With DFT (PBEsol), we obtain for La<sub>2</sub>PtTiO<sub>6</sub> in #123 (at 6 GPa) a length of lattice vector a of 4.020 Å, a volumetric mass density of 8.372 g/cm³, an average nearest-neighbour interatomic distance of 2.098 Å and a Pt-site bond length averaged over the 6 nearest neighbours of 1.988 Å.

Calculations on a 2D sheet of antimony phosphide (SbP) with DFT (PBEsol) yield a valence band maximum below the vacuum level of 4.00 eV.

Calculations on TlO4Cl in F-43m (+0.75% biaxial strain in the (110) plane) with DFT-LDA yield an E<sub>strain</sub> of 0.269 meV atom⁻¹ and a mean biaxial stress (tension positive) of 0.335 GPa.

With DFT (PBEsol), we obtain for RbAgO in #139 a volume per atom of 23.8 Å^3/atom. When it is measured, the volume is 23.74 Å³/atom (diffraction).

Calculations on TiTaCo<sub>3</sub>Al<sub>3</sub> in #25 (at 6 GPa) with DFT (PBEsol) yield an electronic density of states near the Fermi level (within about 0.2 eV) of 0.889 states/eV per atom.

With DFT (PBE), we obtain for ordered InP<sub>0.5</sub>As<sub>0.5</sub> in #115 (-1% biaxial strain in the (110) plane) a volume per atom of 27.8 Å^3/atom.

Calculations on a 2D sheet of CrMoO<sub>6</sub> with r²SCAN+SOC (remark: doubtful) yield a CBM depth below vacuum of 7.57 eV.

Calculations on Nb<sub>2</sub>GaCo<sub>3</sub> in #194 with DFT-LDA yield an electronic density of states near the Fermi level (within about 0.4 eV) of 1.282 states/eV per atom.

Calculations on Na4Rh2HgSi in R3m with optB88-vdW yield a ΔH<sub>f</sub> of -0.08 eV/atom.

Calculations on Ti<sub>2</sub>NbN<sub>3</sub> in #12 (C2/m order with 50% unlike pairs) with rev-vdW-DF2 (remark: doubtful: it includes the strain energy of another functional's geometry) yield a ΔH<sub>f</sub> of -1.70 eV/atom.

With HSE06@PBE, we obtain for Sr<sub>2</sub>NbInO<sub>6</sub> in #225 (at 1.5 GPa) a calculated E<sub>gap</sub> of 5.66 eV.

Calculations on aluminum arsenide (AlAs) with PBE+D3 yield a static ε<sub>r</sub> of 11.3. As measured, it has a static permittivity of 10 (zincblende).

Calculations on wurtzite GaN in P63mc with GW (G₀W₀@PBE) yield a calculated E<sub>gap</sub> of 2.93 eV. Experiment gives it a band gap of 3.4 eV (hexagonal).

Calculations on Pb<sub>2</sub>TiSnO<sub>6</sub> in #99 with MACE-MPA-0 (machine-learned potential) yield a wavenumber of the lowest-lying optical phonon at the Brillouin zone centre (negative if imaginary) of -92.98 1/cm.

Calculations on HfZrTi<sub>2</sub>O<sub>8</sub> in #89 with DFT (PBEsol) yield a wavenumber of the lowest-lying optical phonon at the Brillouin zone centre (negative if imaginary) of 117.3 1/cm.

With PET-OMAD-S+D3(BJ) (machine-learned potential), we obtain for Ga<sub>5</sub>AlP<sub>2</sub>As<sub>4</sub> in #146 a G<sub>VRH</sub> of 39.14 GPa, a modulus of elasticity (Hill average) of 100.1 GPa, a C<sub>11</sub> of 133.1 GPa, a C<sub>12</sub> of 57.42 GPa, a C<sub>13</sub> of 35.27 GPa and a C<sub>33</sub> of 157.3 GPa.